r²SCAN+D3(BJ) run on fluorite-type mercury(II) fluoride (remark: without LO-TO splitting) finished: highest zone-center phonon = 249 cm-1
PBEsol run on CoMnRhSi (space group F-43m) (remark: without LO-TO splitting) finished: highest zone-center phonon = 288 cm-1
r2SCAN run on CdPb4S3Se2 (space group I4mm) (remark: without LO-TO splitting) finished: highest zone-center phonon = 221 cm-1
r2SCAN run on chalcopyrite CuGaS2 (space group I-42d), +0.75% biaxial strain in the (001) plane (remark: without LO-TO splitting) finished: highest zone-center phonon = 357 cm-1 [measured: unstrained CuGaS2 (chalcopyrite, I-42d): highest zone-centre phonon = 372 cm⁻¹ (Raman spectroscopy)]
HSE06 run on Ag3Te4V (space group P-43m), ε_biax = -1% in the (110) plane (remark: without LO-TO splitting) finished: highest zone-center phonon = 270 cm-1
Stillinger-Weber (force field) run on Zn6S5Te (space group Cm), +2% uniaxial strain along [010] (remark: without LO-TO splitting) finished: highest zone-center phonon = 454 cm-1
MACE-MPA-0 (machine-learned potential) run on BiGa2Sb (space group I-42d), keeping the Al2SbBi lattice (remark: without LO-TO splitting) finished: highest zone-center phonon = 190 cm-1
MACE-MPA-0 (machine-learned potential) run on HfSi2C3 (space group P3m1) (remark: without LO-TO splitting) finished: highest zone-center phonon = 737 cm-1
PET-OMAD-S (machine-learned potential) run on HgY (space group Pm-3m) (remark: without LO-TO splitting) finished: highest zone-center phonon = 100 cm-1
HSE06 run on AlHfPt (space group P63/mmc) (remark: without LO-TO splitting) finished: highest zone-center phonon = 364 cm-1
HSEsol run on Ag2BaSn3 (space group P6/mmm) (remark: without LO-TO splitting) finished: highest zone-center phonon = 166 cm-1
PET-OMAD-S (machine-learned potential) run on Mg4N6PSb (space group Cm) (remark: without LO-TO splitting) finished: highest zone-center phonon = 928 cm-1
r2SCAN run on LiFeF6 (space group P312), on the lattice of LiRuF6 (remark: without LO-TO splitting) finished: highest zone-center phonon = 675 cm-1
PBEsol run on SrPdO3 (space group C2/m), +1% biaxial strain in the (010) plane (remark: without LO-TO splitting) finished: highest zone-center phonon = 607 cm-1
r2SCAN run on AlK3P2 (space group Ibam), +2.4% equibiaxial strain in (001), other strain components zero (remark: without LO-TO splitting) finished: highest zone-center phonon = 361 cm-1
GFN1-xTB (tight binding) run on trinickel silicide (Ni3Si) (space group Pm-3m), sheared by +4.5% between the [110] and [001] axes (remark: without LO-TO splitting) finished: highest zone-center phonon = 168 cm-1
rev-vdW-DF2 run on Au3BiS4 (space group I-42m) (remark: without LO-TO splitting) finished: highest zone-center phonon = 270 cm-1
r2SCAN run on C2CaNi (space group Amm2) (remark: without LO-TO splitting) finished: highest zone-center phonon = 1533 cm-1
GFN1-xTB (tight binding) run on BGa3P4 (space group P-4m2), ε_biax = +1.5% in the (001) plane (remark: without LO-TO splitting) finished: highest zone-center phonon = 568 cm-1
SevenNet-l3i5 (machine-learned potential) run on Ag4Co (space group I4/m) (remark: without LO-TO splitting) finished: highest zone-center phonon = 186 cm-1
HSE06 run on O6PbRuTe (space group P312), ε_biax = +2% in the (0001) plane (remark: without LO-TO splitting) finished: highest zone-center phonon = 669 cm-1
PBEsol run on distrontium cuprate (Sr2CuO3) (space group Immm), under uniaxial strain of -2% in the [001] direction (remark: without LO-TO splitting) finished: highest zone-center phonon = 525 cm-1
r2SCAN run on CoF6In (space group R-3) (remark: doubtful: the run may have ended in a false, metastable or unconverged electronic or spin state; without LO-TO splitting) finished: highest zone-center phonon = 605 cm-1
r2SCAN run on Ba2GeHg (space group Fm-3m), keeping the Sr2HgGe lattice (remark: without LO-TO splitting) finished: highest zone-center phonon = 125 cm-1